Q: What does rev-vdW-DF2 give for Al2SSe2 (I4_1md)?
A: The hole mass (harmonic mean over directions) is 0.492 m_e, the shear modulus (Hill average) is 11.11 GPa, the Young's modulus (Hill average) is 29.47 GPa, the energy relative to the Imm2 structure is 45.55 meV/atom and the Poisson's ratio (Hill average) is 0.327.

Q: What does r2SCAN+D3(BJ) give for HgMoO6Sr2 (I4/m)?
A: The lowest optical phonon at the zone centre (negative if imaginary) is -99.95 cm⁻¹, the mean electronic relative permittivity is 5.506 and the long-wavelength refractive index (mean over directions) is 2.347.

Task: estimate the r2SCAN+SOC result for InOF (indium oxyfluoride) (P2_1/c) (at the lattice parameters of ScOF).
Answer: theoretical band gap 1.90 eV

Task: estimate the r2SCAN+SOC result for B1 tantalum carbide (uniaxial strain ε = +3% along [110]).
Answer: density of states within about 0.2 eV of the Fermi level 0.306 states/eV per atom, mean Fermi velocity 9.690 10⁵ m/s, Drude plasma energy (mean over directions) 8.306 eV, resistivity times mean free path, ρλ (mean over directions) 7.104 10⁻¹⁶ Ω m² and uniaxial stress, positive in tension 13.79 GPa
In the lab, unstrained TaC (Fm-3m) shows a plasma energy of 7.9 eV (fit to optical phase data).

Task: estimate the r2SCAN+rVV10 result for Hf2S3Se3Ti (P1) (remark: doubtful: it includes the strain energy of another functional's geometry).
Answer: energy of mixing from Hf2TiSe6 and Hf2TiS6 in the R-3 structure 1.598 meV/atom

Task: estimate the DFT (PBEsol) result for AlInLi2S3Se (P1).
Answer: static permittivity 7.8

Task: estimate the SevenNet-0 (machine-learned potential) result for Ca2Al7GaO14 (P1).
Answer: volume 12.9 Å³ per atom

Task: estimate the vdW-DF-cx result for As4Ga3In3P2 (P3m1).
Answer: volume 25.4 Å³ per atom

Q: What does DFT (PBEsol) give for BaLuCu2Ge2 (P-3m1)?
A: The resistivity times mean free path, ρλ (in the basal plane) is 21.00 10⁻¹⁶ Ω m², the resistivity times mean free path, ρλ (along c) is 29.41 10⁻¹⁶ Ω m², the Poisson's ratio (Hill average) is 0.241, the longitudinal speed of sound in a polycrystal is 4.104 km/s, the transverse speed of sound in a polycrystal is 2.396 km/s and the elastic Debye temperature is 287.3 K.

Task: estimate the DFT (PBEsol) result for PbSSeZn (P3m1).
Answer: bulk modulus 54 GPa

Q: What does DFT-LDA give for BiAsO4 (bismuth arsenate) (Pbcn)?
A: The energy of formation is -1.64 eV per atom.
In experiments on BiAsO4 (phase not stated), the formation enthalpy is -795.21 kJ/mol (298.15 K).

Task: estimate the HSE06 hybrid DFT result for AgGaGeS4 (I-4).
Answer: lowest optical phonon at the zone centre (negative if imaginary) 60.13 cm⁻¹

Task: estimate the r2SCAN meta-GGA result for RbBrF6 (rubidium hexafluorobromate) (R-3m) (biaxial ε_∥ = -1.5%, (10-10) plane).
Answer: volume 16.1 Å³ per atom

Q: What does r2SCAN meta-GGA give for IrW (P4/nmm)?
A: The density of states within about 0.2 eV of the Fermi level is 0.660 states/eV per atom.

Task: estimate the optB86b-vdW result for Ti2TaSn (P4/mmm).
Answer: energy of formation -0.28 eV per atom

Q: What does HISS give for B4GaP5 (R3m) (remark: doubtful)?
A: The theoretical smallest direct gap is 2.448 eV.

Task: estimate the DFT (PBEsol) result for AuC6Cu2Na3 (C2/m).
Answer: energy of formation 0.38 eV per atom

Task: estimate the PET-OMat-S (machine-learned potential) result for RhV (P2/m) (remark: without LO-TO splitting).
Answer: top optical phonon 281 cm⁻¹

Q: What does DFT (PBEsol) give for Ba2Sr2InGa3Al4 (I4mm) (+4.5% shear strain between [110] and [001]) (remark: without LO-TO splitting)?
A: The top optical phonon is 262 cm⁻¹.

Q: What does r2SCAN+rVV10 give for Ga2Mg3O6 (R3m)?
A: The hole mass (harmonic mean over directions) is 2.587 m_e.

Q: What does DFT (PBEsol) give for white tin (tin) (uniaxial strain ε = +0.5% along [100])?
A: The lowest optical phonon at the zone centre (negative if imaginary) is 43.94 cm⁻¹.

Q: What does HSE06 hybrid DFT give for Mo4S2Se5Te (P3m1) (at the lattice parameters of Ti4S2Se5Te)?
A: The density of states within about 0.4 eV of the Fermi level is 0.375 states/eV per atom.

Task: estimate the r2SCAN meta-GGA result for CuGe2La2Pd (P-6m2) (at the lattice parameters of La2NiCuGe2).
Answer: density of states within about 0.2 eV of the Fermi level 0.342 states/eV per atom, Drude plasma energy (mean over directions) 3.050 eV, Drude plasma energy (in the basal plane) 3.700 eV, Drude plasma energy (along c) 0.731 eV, resistivity times mean free path, ρλ (mean over directions) 28.30 10⁻¹⁶ Ω m² and resistivity times mean free path, ρλ (in the basal plane) 19.26 10⁻¹⁶ Ω m²

Task: estimate the r2SCAN meta-GGA result for F6IrSr (R-3) (remark: doubtful: it relaxed to a cell whose proportions differ from the given one's by over 8%).
Answer: volume 16.0 Å³ per atom

Q: What does r2SCAN meta-GGA give for AlIr2SrTa (I-4m2)?
A: The density is 11.25 g/cm³, the mean distance to the nearest neighbour is 2.711 Å, the lattice constant a is 4.229 Å, the lattice constant c is 11.23 Å and the mean distance from the Ta site to its 4 nearest neighbours is 2.569 Å.

Task: estimate the PET-MAD-S 1.6 (machine-learned potential) result for GeHf2 (I4/mcm) (uniaxial strain ε = +1% along [110]) (remark: without LO-TO splitting).
Answer: top optical phonon 234 cm⁻¹

Task: estimate the HSE06 hybrid DFT result for Cu2Ni (I4/mmm) (under uniaxial strain of -2.4% in the [110] direction, other dimensions fixed) (remark: without LO-TO splitting).
Answer: top optical phonon 254 cm⁻¹

Q: What does r2SCAN+D3(BJ) give for PtS3Se3Sn2 (P3m1)?
A: The lattice constant a is 3.702 Å, the lattice constant c is 17.44 Å, the density is 6.142 g/cm³ and the mean distance to the nearest neighbour is 2.562 Å.

Q: What does DFT (PBEsol) give for Br6GeRbSc (P312)?
A: The energy of formation is -1.52 eV per atom.

Q: What does SevenNet-0 (machine-learned potential) give for ScSnTe (P4/nmm) (+0.5% biaxial strain in the (001) plane) (remark: without LO-TO splitting)?
A: The top optical phonon is 190 cm⁻¹.

Task: estimate the r2SCAN meta-GGA result for Ag5Al (P-62m).
Answer: resistivity at 300 K 4.7 μΩ cm

Q: What does DSH+SOC give for K2SeSnTe (P2_1/m)?
A: The theoretical band gap is 1.56 eV.